DFT results

- Ba3NAs [No. 194]: r²SCAN+SOC conduction-band effective mass 0.35 m_0
- Sc2GaN3 [P-3m1], -1% biaxial strain in the (0001) plane: r2SCAN meta-GGA unit-cell edge length a 3.112 Å, lattice constant c 7.590 Å, crystallographic density D_x 5.261 g cm⁻³, ⟨d_NN⟩ 2.185 Å, minimum first-shell coordination distance d_min of N 2.152 Å, longest N–neighbour distance in the first coordination sphere 2.229 Å
- V3ZnCu [No. 107]: r2SCAN meta-GGA ρ_0λ along c 21.45 10⁻¹⁶ Ω m²
- RbK3SeSO6 [No. 156]: r2SCAN meta-GGA (remark: doubtful) reciprocal of the direction-averaged inverse hole effective mass 6.719 m_0
- Ca3NF3 [No. 221]: r²SCAN+D3(BJ) calculated lowest direct bandgap 2.529 eV
- K2ScSbTe2S2 [No. 10]: optB86b-vdW formation energy per atom -1.1 eV per atom
- B-type Sc2O3 [C2/m], +0.75% uniaxial strain along [001]: r2SCAN meta-GGA lowest Γ-point phonon frequency excluding acoustic modes (imaginary reported as negative) 118.7 cm⁻¹, mean high-frequency relative permittivity 4.630, mean long-wavelength refractive index 2.152; vs experiment: unstrained Sc2O3 (Ia-3): electronic permittivity 3.96 (square of refractive index), refractive index 1.9943 (single crystal, at 589.3 nm, small-prism refractometry)
- EuMnCoP2 [No. 119]: DFT (PBEsol) formation energy per atom -1.0 eV per atom